Computed values

In experiments on GaS (3-layer polytype, R-3m), the band gap is 2.55 eV (film, room-temperature photoluminescence). We ran HSE06+D3(BJ) on GaS (gallium sulfide) (R-3m) (+3.38% shear, axes [1-100] and [0001]) and found that its calculated minimum direct band gap is 2.611 eV.
We ran DFT (r2SCAN) on MnGaSi (I4/mmm) and found that its cell volume per atom is 13.2 Å^3/atom.
When MoSi2-type Au2Al (I4/mmm) is calculated with DFT (r2SCAN), the cell volume per atom is 16.4 Å^3/atom.
We ran hybrid DFT (HSE06) on ScWN3 (scandium tungsten nitride) (P21/m) and found that its calculated band gap is 2.55 eV.